Compound	Space group	Case	observed	Functional	Remark	Result
orthorhombic Ag₃NbSe₂Te₂	Cmm2	-	-	DFT-PBEsol	-	mean atomic volume 29.5 Å³ per atom
monoclinic RbTl₂InBr₄	P2/m	-	-	DFT-PBEsol	doubtful	electron band mass 0.33 m0
tetragonal TaPd₂Cu	I4/mmm	-	-	DFT-r2SCAN	-	density of states within about 0.2 eV of the Fermi energy 0.490 states/eV per atom; mean Fermi velocity ⟨v_F⟩ 2.735 10⁵ m/s; polarization-averaged intraband plasma energy 2.910 eV; ab-plane unscreened plasma frequency 3.132 eV; directionally averaged resistivity–mean free path product 23.29 10⁻¹⁶ Ω m²; in-plane ρ_0 × λ (⊥ c) 22.39 10⁻¹⁶ Ω m²
cubic Nb₃Ta	Fm3̄m	-	-	SOGGA	-	density of states within about 0.2 eV of the Fermi energy 1.419 states/eV per atom; mean Fermi velocity ⟨v_F⟩ 5.416 10⁵ m/s; polarization-averaged intraband plasma energy 9.173 eV; directionally averaged resistivity–mean free path product 3.983 10⁻¹⁶ Ω m²
Cs2RuZnC6N6	Fm-3m	-	-	DFT-PBEsol	-	harmonic average of the effective mass of holes over crystal directions 1.807 m0; Hill-averaged shear modulus G_H 8.31 GPa; Young's modulus (Voigt–Reuss–Hill average) 23.87 GPa; stiffness matrix element C11 103.6 GPa; stiffness matrix element C12 41.87 GPa
PbSi4O9	C2	-	-	DFT-r2SCAN	-	lowest zone-center optical phonon frequency (negative if imaginary) 56.50 cm^-1; direction-averaged optical dielectric constant 3.295; static refractive index n(0) averaged over directions 1.815
rhombohedral Ga₅Al₂P₄As₃	R3m	-	-	DFT-r2SCAN	-	formation enthalpy -0.54 eV atom⁻¹
tetragonal Cu₂GaBS₄	I4̄	-	-	PET-OMAD-S+D3(BJ) (machine-learned potential)	-	Hill-averaged shear modulus G_H 45.92 GPa; Young's modulus (Voigt–Reuss–Hill average) 120.7 GPa; stiffness matrix element C11 146.4 GPa; stiffness matrix element C12 89.55 GPa; stiffness matrix element C13 88.09 GPa; stiffness matrix element C33 147.5 GPa
Zr3Ti3Sn2P	P-62m	on the lattice of Zr3Ti3Ge2P	-	DFT-PBEsol	doubtful	intrinsic resistivity at 300 K 38.0 μΩ·cm
Cd2Si	Fm-3m	-	-	vdW-DF-C09	-	formation enthalpy 0.23 eV atom⁻¹
orthorhombic BaLaCuSe₃	Cmcm	-	-	PBEsol0	-	lowest zone-center optical phonon frequency (negative if imaginary) 44.60 cm^-1
monoclinic BiSb₃S₄Te₂	Pm	-	-	r²SCAN+D3(BJ)	doubtful: the cell and its end members may not have kept one structure	energy of mixing ΔE_mix (reference states: Bi₂S₂Te and Sb₂S₂Te, both in space group R3̄m) -9.203 meV per atom
AuAsSe4	P-1	-	-	HSE06+D3(BJ)	-	mean atomic volume 27.2 Å³ per atom
trigonal Ti₂ZrS₅Se	P3m1	-	-	optB88-vdW	-	formation enthalpy -1.53 eV atom⁻¹
hexagonal TaNiAs	P6₃/mmc	-	-	DFT-r2SCAN	-	lowest zone-center optical phonon frequency (negative if imaginary) 72.63 cm^-1
tetragonal YZr₂Rh	P4mm	-	-	MACE-MPA-0 (machine-learned potential)	-	lowest zone-center optical phonon frequency (negative if imaginary) 78.27 cm^-1
monoclinic YScIn₂N₄	C2/m	-	-	DFT-HSE06	-	computed minimum direct band gap 3.152 eV
cubic Ba₃PCl₃	Pm3̄m	-	-	DFT-r2SCAN	-	lowest zone-center optical phonon frequency (negative if imaginary) 47.45 cm^-1; lattice thermal conductivity at room temperature, averaged over x, y and z 2.477 W/(m K); isotropic average of the lattice thermal conductivity tensor at room temperature in the absence of isotopic disorder 2.485 W/(m K)
rhombohedral Ir₄P₄Te₃S	R3	biaxial ε_∥ = -3%, (0001) plane	-	MACE-MPA-0 (machine-learned potential)	-	lowest zone-center optical phonon frequency (negative if imaginary) 101.8 cm^-1
rhombohedral InGaN₂	R3m	biaxial ε_∥ = -1%, (0001) plane	-	DFT-r2SCAN	-	unit-cell parameter a 3.326 Å; cell parameter along the c axis 16.68 Å; ρ_calc 6.628 g cm⁻³; mean distance to the closest neighbouring atom 1.990 Å; minimum distance from Ga to its nearest neighbors 1.920 Å; maximum distance from Ga to its first-shell neighbors 2.016 Å
NiPbO3	R-3	-	-	DFT-r2SCAN	-	ρ_calc 6.827 g cm⁻³; mean distance to the closest neighbouring atom 1.924 Å; unit-cell parameter a 4.906 Å; ⟨d⟩ from the Pb site to its 6 NNs 2.737 Å
tetragonal Zr₄Ta₄CuAu₃	I4mm	-	-	DFT-r2SCAN	-	formation enthalpy -0.27 eV atom⁻¹
rhombohedral Bi₂S₃ (bismuth trisulfide)	R3̄c	-	Bi2S3 (Pnma): band gap 1.3 eV (direct)	DFT-HSE06	-	computed electronic band gap 1.54 eV
orthorhombic CsNO₂ (cesium nitrite)	Amm2	-	-	HSEsol	doubtful	electron band mass 2.27 m0
rhombohedral ZnSiN₂ (zinc silicon nitride)	R3̄m	-	-	DFT-PBEsol	without LO-TO splitting	ω_max(Γ) 722 cm^-1
monoclinic Cd₄Zn₂SeS₃Te₂	C2	-	-	DFT-PBEsol	-	computed minimum direct band gap 0.548 eV
tetragonal PoGa₂Te₄	I4/m	-	-	DFT (LDA)	-	mean atomic volume 30.6 Å³ per atom
Ru4Al3In9	P1	+1.2% biaxial strain in the (001) plane	-	DFT-PBEsol	-	lowest zone-center optical phonon frequency (negative if imaginary) 46.17 cm^-1
SbF3	Ama2	-	optical gap 4.3 eV (UV-vis-NIR absorption edge)	DD-RSH-CAM	-	computed electronic band gap 7.54 eV
Li4HgP2	R-3m	-	-	DFT-r2SCAN	-	lattice thermal conductivity at room temperature, averaged over x, y and z 5.271 W/(m K); phonon thermal conductivity perpendicular to the c-axis at room temperature 4.831 W/(m K); κ_L along the c axis at room temperature 6.153 W/(m K); isotropic average of the lattice thermal conductivity tensor at room temperature in the absence of isotopic disorder 5.357 W/(m K)
cubic MnIrCoGe	F4̄3m	at p = 9 GPa	-	DFT-r2SCAN	-	density of states within about 0.2 eV of the Fermi energy 0.236 states/eV per atom; mean Fermi velocity ⟨v_F⟩ 6.467 10⁵ m/s; spin polarization near the Fermi level 90.34 %; largest single-site spin moment (m_max) 3.488 μB
LiTiPtGa	F-43m	-	-	MACE-MPA-0 (machine-learned potential)	-	mean atomic volume 14.5 Å³ per atom